Calculated properties

compound & symmetry & case & method & remark & result & expt. \\
\hline
Ba2PtAu & R3m, #160 & - & PBEsol & - & density of states within about 0.4 eV of the Fermi level 0.708 states/eV per atom & - \\
Y2SnGe & C2/m & 4 + 4 superlattice & LDA & - & density of states within about 0.4 eV of the Fermi level 0.546 states/eV per atom & - \\
YbPdPtPb & P4/mmm, #123 & 2 + 2 superlattice & PBEsol & doubtful: two programs disagree under PBEsol & density of states within about 0.4 eV of the Fermi level 0.441 states/eV per atom & - \\
NbRu2Al & P4/mmm, #123 & - & WC & - & density of states within about 0.4 eV of the Fermi level 0.230 states/eV per atom & - \\
ZrNb2Cd & P42/mmc, #131 & - & rVV10 & - & density of states within about 0.4 eV of the Fermi level 1.200 states/eV per atom & - \\
RaN2 & C2/c & - & HSE06 & - & density of states within about 0.4 eV of the Fermi level 0.383 states/eV per atom & - \\
PuGaSn & P6/mmm, #191 & 1 + 1 superlattice & r2SCAN-L & - & density of states within about 0.4 eV of the Fermi level 1.252 states/eV per atom; spin polarisation near the Fermi level 61.89 %; largest spin moment on one atom 5.395 μB & - \\
NbVTe4 & P-3m1, #164 & 1 + 1 superlattice & LDA & - & density of states within about 0.4 eV of the Fermi level 0.771 states/eV per atom; spin polarisation near the Fermi level 9.79 %; largest spin moment on one atom 0.613 μB & - \\
Pt2InGaSi2 & P21/m & 2 + 2 superlattice & r2SCAN-L & - & density of states within about 0.4 eV of the Fermi level 0.327 states/eV per atom & - \\
Zr2Ir4SnSi & C2/m, #12 & 2 + 2 superlattice & r2SCAN & - & density of states within about 0.4 eV of the Fermi level 0.513 states/eV per atom & - \\
CuPdAu2Ni2Sn4 & P3m1 & 1 + 1 superlattice & optPBE-vdW & - & density of states within about 0.4 eV of the Fermi level 0.353 states/eV per atom & - \\
ordered Ta0.5Nb0.5S2 & P-6m2, #187 & 3 + 3 superlattice & OFR2 & - & density of states within about 0.4 eV of the Fermi level 0.676 states/eV per atom & - \\
Zr6FeSe2 & P-62m, #189 & - & HSE12 & - & density of states within about 0.4 eV of the Fermi level 0.377 states/eV per atom & - \\
Sc3Sb2Te & P-3m1 & - & r2SCAN & - & density of states within about 0.4 eV of the Fermi level 0.425 states/eV per atom & - \\
SnSiC & I-4m2, #119 & - & HSE06 & - & density of states within about 0.4 eV of the Fermi level 0.205 states/eV per atom & - \\
ordered Hf0.5Ti0.5Ir & Pmmm, #47 & 3 + 3 superlattice & PBEsol & - & density of states within about 0.4 eV of the Fermi level 0.790 states/eV per atom & - \\
WC2 & R-3m & - & PBEsol+SOC & - & density of states within about 0.4 eV of the Fermi level 0.291 states/eV per atom & - \\
ordered In2Se0.5S0.5 & Amm2, #38 & - & HSE06 & - & density of states within about 0.4 eV of the Fermi level 0.203 states/eV per atom & - \\
FeNi5 & Cmmm, #65 & - & PBEsol & - & density of states within about 0.4 eV of the Fermi level 1.037 states/eV per atom; spin polarisation near the Fermi level -57.25 %; largest spin moment on one atom 2.764 μB & - \\
ordered LuSb0.5As0.5 & R-3m, #166 & - & SOGGA11 & - & density of states within about 0.4 eV of the Fermi level 0.152 states/eV per atom & - \\
Mn2FeAl & P4/mmm, #123 & - & HSE06 & - & density of states within about 0.4 eV of the Fermi level 0.386 states/eV per atom; spin polarisation near the Fermi level -32.72 %; largest spin moment on one atom 3.395 μB & - \\
Heusler NbCo2Al & Fm-3m, #225 & - & SCAN & - & density of states within about 0.4 eV of the Fermi level 0.243 states/eV per atom; spin polarisation near the Fermi level 87.39 %; largest spin moment on one atom 1.175 μB & ordered moment 0.67 μB (for Co) \\
La2ZrTiSiGe & P222, #16 & 2 + 2 superlattice & r2SCAN & - & density of states within about 0.4 eV of the Fermi level 1.120 states/eV per atom & - \\
inverse Heusler Fe2CoGa & - & - & MS-PBEl & - & density of states within about 0.4 eV of the Fermi level 0.829 states/eV per atom; spin polarisation near the Fermi level -44.21 %; largest spin moment on one atom 2.590 μB & - \\
D022 NbAl3 & - & - & r2SCAN & - & density of states within about 0.4 eV of the Fermi level 0.157 states/eV per atom & - \\
RuCoCuAl & P4mm, #99 & - & LDA & - & density of states within about 0.4 eV of the Fermi level 1.154 states/eV per atom; spin polarisation near the Fermi level -27.98 %; largest spin moment on one atom 1.009 μB & - \\
YNi & P63/mmc & - & HSE06 & - & density of states within about 0.4 eV of the Fermi level 0.410 states/eV per atom & - \\
ordered Cu5Al0.5In0.5 & P-62m, #189 & 2 + 2 superlattice & mBEEF & - & density of states within about 0.4 eV of the Fermi level 0.275 states/eV per atom & - \\
CoSeS & Pmn21 & - & PBEsol & - & density of states within about 0.4 eV of the Fermi level 0.725 states/eV per atom; spin polarisation near the Fermi level 1.16 %; largest spin moment on one atom 0.176 μB & - \\
Ti4ZnRh & P4/mmm, #123 & 1 + 1 superlattice & LDA & - & density of states within about 0.4 eV of the Fermi level 0.768 states/eV per atom & - \\
CaLaCu2Si4 & Amm2, #38 & - & vdW-DF3-opt2 & - & density of states within about 0.4 eV of the Fermi level 0.317 states/eV per atom & - \\
WNi4 & Immm, #71 & - & r2SCAN+rVV10 & doubtful: the average over energy may be far from the value at the Fermi level itself, and can even change the other way & density of states within about 0.4 eV of the Fermi level 1.307 states/eV per atom & - \\